Calculated properties

| formula | space group | functional | computed bandgap [eV] | experimental value |
|---|---|---|---|---|
| Zr₃Tl₂C₂ | R3̄m, no. 166 | r²SCAN | 0.00 | - |
| RuAl3 | P63/mmc | r²SCAN | 0.00 | - |
| tetragonal pentavanadium trisilicide | - | r²SCAN | 0.00 | band gap 0 eV (metallic, no gap) |
| Sr₂CuO₂Cl | R3̄m, no. 166 | HSE06 | 4.23 | - |
| Na2HgO2 | I4/mmm | HSE06 | 2.90 | - |
| In₄TiGe₃O₁₄ | R3̄m, no. 166 | HSE06 | 2.96 | - |
| Be4TeSe3 | R3m | vdW-DF-cx | 1.81 | - |
| magnesium scandium sulfide | Fd3̄m, no. 227 | HSE06 | 2.61 | band gap 3.0 eV (powder, 300 K, optical) |
| In(SeO₄)(OH) | Cc, no. 9 | HSE06 | 4.68 | - |
| La2Pt2Cd | P4/mbm | PBE | 0.00 | - |
| Au3I2Cl | Cmme | r2SCAN+rVV10 | 1.57 | - |
| Zr₅Ge₃ | P6₃/mcm, no. 193 | r²SCAN | 0.00 | band gap 0 eV (metallic, no gap) |